* VNbN2 [P4/mmm]: WC density of states within about 0.2 eV of the Fermi level 0.729 states/eV per atom, mean Fermi velocity 4.865 10⁵ m/s
* SbInP2 [Cm]: DFT (PBEsol) formation energy 0.1 eV per atom
* CoCu3AgCd3 [P4mm]: WC (remark: not the ground state) magnetic moment 0.2 μB per atom
* SiO2 [I4/mcm]: PBE0 calculated smallest direct gap 7.922 eV; vs expt.: SiO2 (P42/mnm): optical gap 8.75 eV (single crystal, 290 K, optical absorption threshold)
* SnTaSe4 [P2/m]: rev-vdW-DF2 formation energy -0.5 eV per atom
* ordered GaAs0.75P0.25 [P-43m]: DFT (PBE) formation energy -0.4 eV per atom
* ScIn3O6 [R3]: DFT (PBE) (remark: doubtful) hole mass (harmonic mean over directions) 2.086 m_e
* Al3Y2N5 [Immm]: DFT (PBEsol) formation energy -1.3 eV per atom